tetragonal ScRbO2 (I-42d); HSE06; cell volume per atom: 19.2 Å³/atom; vs measured: ScRbO2 (P63/mmc): volume 14.63 Å³/atom (diffraction)
monoclinic PtHgO2 (P21/c); r2SCAN+D4; enthalpy of formation: -0.49 eV/atom
tetragonal VFeCl2F4 (P42nm); r2SCAN+U; largest local moment: 3.99 Bohr magnetons; magnetic polarization J: 0.29 T; min(E_non-FM) − EFM: -34 meV per magnetic atom
orthorhombic rubidium cadmium trichloride (Pnma); r2SCAN+rVV10; mass density: 3.80 g/cm³; energy relative to competing phases: -26 meV/atom; atomisation energy per atom: 3.05 eV/atom
monoclinic PtPd2Li2O7 (C2/m); r²SCAN; net magnetization: 0.00 μB per atom
trigonal ThC9 (P-3m1); r2SCAN+rVV10; mass density: 5.54 g/cm³; energy relative to competing phases: 96 meV/atom; atomisation energy per atom: 7.61 eV/atom; DOS(EF): 0.19 per eV per atom
orthorhombic Mn2BaS3 (Cmcm); PBE; net magnetization: 0.00 μB per atom
triclinic Bi5Ba3O12 (P1); r²SCAN; cell volume per atom: 16.9 Å³/atom
trigonal AlBeNi4Si4 (P-3m1); r²SCAN; net magnetization: 0.00 μB per atom
trigonal Y2CeAs3 (P-3m1); r²SCAN (remark: the magnetic order is undecided); largest local moment: 0.89 Bohr magnetons; magnetic polarization J: 0.07 T; abs((N_↑ − N_↓)/(N_↑ + N_↓)) at EF: 83 %; min(E_non-FM) − EFM: 0.0 meV per magnetic atom
triclinic arsenic diiodide (P-1); HSE06; theoretical energy band gap: 2.30 eV
Li2MgSiSe4 (Pmn21); r²SCAN; electronic dielectric permittivity εel (r2SCAN meta-GGA): 4.48
orthorhombic vanadium(II) iodide (Pnma); r2SCAN+rVV10; largest local moment: 2.68 Bohr magnetons; magnetic polarization J: 0.37 T; min(E_non-FM) − EFM: 4 meV per magnetic atom
ZnP2O6 (I-42m); PBE; cell volume per atom: 19.4 Å³/atom; vs measured: ZnP2O6 (C2/c): volume 11.31 Å³/atom (diffraction)
A-site-ordered perovskite Mn4Cu3YO12 (Im-3); r²SCAN; enthalpy of formation: -1.92 eV/atom
tetragonal TlKSe2 (I4/mcm); r²SCAN; net magnetization: 0.00 μB per atom
GdTiMoN4 (C2/m); r²SCAN; mass density: 7.50 g/cm³; energy relative to competing phases: 68 meV/atom; atomisation energy per atom: 6.04 eV/atom; DOS(EF): 0.25 per eV per atom
tetragonal Pt2SBr2 (I-4m2); HSE06+D3; net magnetization: 0.00 μB per atom
NbCoB2 (Pnma); r²SCAN; modulus of rigidity: 185 GPa; Young's modulus: 459 GPa
orthorhombic NiC4N3 (Fmmm); r2SCAN+rVV10; minimum optical phonon frequency at q = 0: 55 cm-1; max. Gamma-point phonon frequency (incl. LO/TO splitting): 2293 cm-1
SrCuN (Cmcm); r²SCAN; enthalpy of formation: -0.51 eV/atom
rhombohedral Ti5B2C4 (R-3m); PBE; cell volume per atom: 10.3 Å³/atom
tetragonal Al4ThC4 (I4/m); r²SCAN; net magnetization: 0.00 μB per atom
As2O3 (C2); r2SCAN+D4; enthalpy of formation: -1.27 eV/atom; vs measured: As2O3 (phase not stated): formation enthalpy -154.1 kcal/mol (298 K)
orthorhombic CuSr2BS4 (Fddd); PBE; net magnetization: 0.00 μB per atom
tetragonal Ga4Ti2Lu (I4/mmm); r²SCAN; mass density: 7.57 g/cm³; energy relative to competing phases: -10 meV/atom; atomisation energy per atom: 4.16 eV/atom; DOS(EF): 0.49 per eV per atom
tetragonal Os2EuAs2 (I4/mmm); r²SCAN; modulus of rigidity: 43 GPa; Young's modulus: 108 GPa
RbCo2F6 (P42/mmc); r2SCAN+U; largest local moment: 3.11 Bohr magnetons; magnetic polarization J: 0.09 T; min(E_non-FM) − EFM: -104 meV per magnetic atom
Rb2PtS2 (Immm); HSEsol; theoretical minimum vertical gap between the valence and conduction bands: 3.02 eV; mass density: 5.60 g/cm³; energy relative to competing phases: -97 meV/atom
monoclinic ZnFe3O10P2 (P21/c); r2SCAN+U; spin polarisation of the current along its most favourable direction: 0.0 %; largest altermagnetic band splitting: 0.00 eV; average altermagnetic spin splitting: 0.000 eV; stabilization energy of the best altermagnetic state over the best non-altermagnetic state: -6.7 meV per magnetic atom
NaFeGe2O6 (C2/c); r2SCAN+U; net magnetization: 0.00 μB per atom
monoclinic Mn2Cu3Ag3O10 (C2/m); r2SCAN+U; cell volume per atom: 12.5 Å³/atom